Simulation summary

r2SCAN gives cubic Br<sub>3</sub>GaLa<sub>3</sub> (Pm-3m, no. 221) a lattice constant a of 6.136 Å, a density of 5.219 g/cm³, a mean distance to the nearest neighbour of 3.068 Å and a mean distance from La to its 6 nearest neighbours of 3.068 Å. Experimentally, it has a = 6.075 Å (diffraction).

PBE predicts that tetragonal FeSb<sub>4</sub>Ti (I422, no. 97) has a lattice constant a of 6.647 Å, a lattice constant c of 5.748 Å, a density of 7.725 g/cm³, a mean distance to the nearest neighbour of 2.883 Å and a shortest distance between two atoms of 2.874 Å.

PBE gives a substitutional antimony impurity at the tin site (SbSn) in rhombohedral O<sub>3</sub>SnZn (R3c, no. 161) (1 in every 8 substituted) a lattice constant a of 5.365 Å, a lattice constant c of 14.28 Å, a mean distance from the doped site to its 6 nearest neighbours of 2.063 Å and a change in volume per atom of 0.929 %.

PBEsol gives rhombohedral CNZr<sub>2</sub> (R-3m, no. 166) a lattice constant a of 3.261 Å and a lattice constant c of 16.00 Å.